Simulation summary

| formula | space group | case | theory | calculated energy gap [eV] | measured |
|---|---|---|---|---|---|
| Ga₃PAs₂ | Imm2, orthorhombic | - | PBE | 0.6 | - |
| ScAl₃O₆ | Cm, monoclinic | - | PBEsol | 4.2 | - |
| β-Si₃N₄ (0001) surface | - | 4.4-Å-thick slab | HSE06@PBE | 2.6 | bulk Si3N4 (amorphous): band gap = 5.0 eV (298 K) |
| Li₂HfO₃ | C2/c, monoclinic | - | HSE06@PBE | 6.2 | - |
| stishovite (SiO₂) | - | (001) surface plane, 6.7-Å-thick slab | PBE | 2.4 | bulk SiO2 (P42/mnm): optical gap = 8.75 eV (single crystal, 290 K, optical absorption threshold) |
| CdHgS2 | P3m1 | (11-20) surface, 6.2 Å film | HSE06 | 2.6 | - |
| trigonal Te (101̄1) surface | P3₁21, trigonal | 17.9-Å-thick slab | HSE06 | 0.0 | bulk Te (P3121): band gap = 0.33 eV (298 K) |
| NaLiH₄O₂Cl₂ | Cmcm, orthorhombic | - | r2SCAN | 5.9 | - |